{"compound": "Sr₂MgPt₄Ga₃", "space_group": "P4̄m2", "system": "Pt_Mg× defect, supercell of 40 atoms", "method": "DFT (r2SCAN)", "mean outward NN displacement Δr around the defect [Å]": -0.005, "max. displacement of host atoms [Å]": 0.076}
{"compound": "NaMoF₆", "space_group": "Fm3̄m", "method": "DFT (PBEsol)", "average volume per atom [Å³/atom]": 18.3, "observed": "volume = 17.19 Å³/atom (diffraction)"}
{"compound": "MnAuAg(1 1 0) surface", "space_group": "I4mm", "system": "d_slab = 9.4 Å", "method": "hybrid DFT (HSE06)", "net spin moment [Bohr magnetons per atom]": 1.55}
{"compound": "Fe₄Co₃NiB₄", "space_group": "Amm2", "system": "V_B× defect, relative to the pure elements, supercell of 36 atoms", "method": "DFT (PBEsol)", "E_form [eV]": 1.73}
{"compound": "Y₃Ag₈", "system": "(001) slab, approx. thickness: 11 Å, orientation: {210} (parent cubic basis), substitution: Li for outermost Ag", "method": "hybrid DFT (HSE06)", "workfunction [eV]": 3.12}
{"compound": "CoNi₂Al₂", "system": "(101̄1) slab, around 9 Å in thickness, indices relative to the ordered structure's axes, outermost Al exchanged for In", "method": "HSE12s", "net spin moment [Bohr magnetons per atom]": 0.70}
{"compound": "arsenopyrite-type FeAsSe(0 1 0) surface", "system": "d_slab = 8.7 Å", "method": "HISS", "ionisation energy [eV]": 4.84}
{"compound": "TiCoPdGa", "space_group": "I4̄m2", "system": "Ge_Ga defect, site fraction 1/8", "method": "DFT (r2SCAN)", "ΔE_sub [eV]": 0.46}
{"compound": "frankdicksonite (barium fluoride)", "system": "Hᵢ× defect, 24-atom cell, Ba-rich growth conditions", "method": "DFT (PBEsol)", "E_form [eV]": 2.29}
{"compound": "CaCuGa₂Si", "space_group": "C2", "method": "DFT (PBEsol)", "density of states N(E) averaged over approximately EF ± 0.4 eV [states/eV per atom]": 0.205}
{"compound": "Pt₃Se₄Te₂", "space_group": "R3", "system": "S_Te defect (site 2 of 2), site fraction 1/8", "method": "r2SCAN+D3(BJ)", "ΔE_sub [eV]": -0.02}
{"compound": "Mg2SeIBr", "space_group": "C2/m", "method": "r2SCAN+D3(BJ)", "average volume per atom [Å³/atom]": 26.2}
{"compound": "Mn₆Rh₅Pd(0 1 0) surface", "space_group": "Cmmm", "system": "d_slab = 6.4 Å", "method": "DFT (r2SCAN)", "net spin moment [Bohr magnetons per atom]": 2.29}
{"compound": "MgRuFeP₂", "space_group": "I4̄m2", "system": "Co_Ru defect, site fraction 1/5", "method": "DFT (r2SCAN)", "ΔE_sub [eV]": 0.09}
{"compound": "stannite Cu2HgGeS4", "space_group": "I-42m", "system": "Pd substituting for Hg, 1 in 4", "method": "r2SCANh", "theoretical E_gap (HOMO-LUMO) [eV]": 0.000}
{"compound": "distrontium cuprate", "space_group": "Immm", "system": "H_O defect (next to 2 Cu), 3.7% H doping", "method": "TM", "density of states N(E) averaged over approximately EF ± 0.4 eV [states/eV per atom]": 0.147}